Calculated properties

| Compound | Space group | Case | Functional | Result | experiment |
|---|---|---|---|---|---|
| Mg7ZnO8 | P4/mmm | Ag substituting for Mg (site 4 of 4), 1 in 28 | HSE | lattice parameter a 4.242 angstrom; lattice parameter c 8.412 angstrom; mean dopant–neighbour distance over the 6 closest atoms 2.220 angstrom; atomic volume change ΔΩ/Ω0 1.308 % | - |
| Rh3NiGa2 | P-3m1 | - | r²SCAN | lattice parameter a 4.206 angstrom; lattice parameter c 5.152 angstrom; theoretical density 10.66 g/cc; mean nearest-neighbour distance 2.541 angstrom; minimum atomic pair distance r_min 2.524 angstrom | - |
| Ga2AlPAs2 | Imm2 | lead substituting for gallium (next to 2 As and 2 P), 10% Pb doping, -1% biaxial strain in the (010) plane ({100} in the parent tetragonal cell) | GGA-PBEsol | lattice parameter a 3.921 angstrom; unit cell dimension b 4.060 angstrom; lattice parameter c 16.57 angstrom; mean dopant–neighbour distance over the 4 closest atoms 2.688 angstrom; atomic volume change ΔΩ/Ω0 1.884 % | - |
| DyIr2Si2 | I4/mmm | - | GGA-PBEsol | lattice parameter a 4.041 angstrom; lattice parameter c 9.895 angstrom | a = 4.029, c = 9.856 Å |
| SrIr2B2 | Fddd | carbon substituting for boron, on 1 of 12 sublattice sites | r²SCAN | lattice parameter a 6.049 angstrom; unit cell dimension b 9.415 angstrom; lattice parameter c 10.69 angstrom; mean dopant–neighbour distance over the 4 closest atoms 2.074 angstrom; atomic volume change ΔΩ/Ω0 -0.483 % | - |
| Sc4CdZnO8 | F-43m | - | r²SCAN | lattice parameter a 8.867 angstrom | - |
| MgMo4Ir5 | P4/mmm | - | r²SCAN | lattice parameter a 2.787 angstrom; lattice parameter c 19.04 angstrom; theoretical density 15.37 g/cc; mean nearest-neighbour distance 2.712 angstrom; minimum atomic pair distance r_min 2.666 angstrom | - |
| NbSi3C4 | Pm | phosphorus substituting for carbon (site 1 of 8), on 1 of 16 sublattice sites | r²SCAN | lattice parameter a 5.587 angstrom; unit cell dimension b 3.140 angstrom; lattice parameter c 10.59 angstrom; mean dopant–neighbour distance over the 4 closest atoms 2.285 angstrom; atomic volume change ΔΩ/Ω0 2.729 % | - |
| Y8FeSb3Te4 | R-3m | - | r²SCAN | lattice parameter a 8.634 angstrom; lattice parameter c 21.64 angstrom; theoretical density 5.857 g/cc; mean nearest-neighbour distance 2.943 angstrom; avg. distance from Te to its 6 NNs 3.197 angstrom | - |
| Cu2GeS2Te | Imm2 | - | r²SCAN | lattice parameter a 3.933 angstrom; unit cell dimension b 11.46 angstrom; lattice parameter c 5.551 angstrom | - |
| Cd3STe2 | P3m1 | - | HSE | lattice parameter a 4.479 angstrom; lattice parameter c 11.01 angstrom; theoretical density 5.423 g/cc; mean nearest-neighbour distance 2.692 angstrom; minimum atomic pair distance r_min 2.544 angstrom | - |
| bcc V | - | arsenic substitutional, on 1 of 32 sublattice sites | r²SCAN | lattice parameter a 2.986 angstrom; mean dopant–neighbour distance over the 8 closest atoms 2.640 angstrom; atomic volume change ΔΩ/Ω0 0.054 % | - |
| V6IrAu | Pm-3 | - | r²SCAN | lattice parameter a 4.794 angstrom; theoretical density 10.47 g/cc; mean nearest-neighbour distance 2.422 angstrom; avg. distance from V to its 14 NNs 2.786 angstrom | - |
| β-PbO2 | P42/mnm | aluminum substituting for lead, on 1 of 8 sublattice sites | r²SCAN | lattice parameter a 4.927 angstrom; lattice parameter c 3.344 angstrom; mean dopant–neighbour distance over the 6 closest atoms 1.957 angstrom; atomic volume change ΔΩ/Ω0 -4.613 % | - |
| Zr2Ti5N7 | I4/mmm | W substituting for Ti (site 3 of 3), 20% W | r²SCAN | lattice parameter a 3.091 angstrom; lattice parameter c 30.46 angstrom; mean dopant–neighbour distance over the 6 closest atoms 2.166 angstrom; atomic volume change ΔΩ/Ω0 0.577 % | - |
| CsYZnTe3 | Cmcm | gold substituting for zinc, on 1 of 6 sublattice sites | r²SCAN | lattice parameter a 4.381 angstrom; unit cell dimension b 17.22 angstrom; lattice parameter c 11.68 angstrom; mean dopant–neighbour distance over the 4 closest atoms 2.808 angstrom; atomic volume change ΔΩ/Ω0 -0.676 % | - |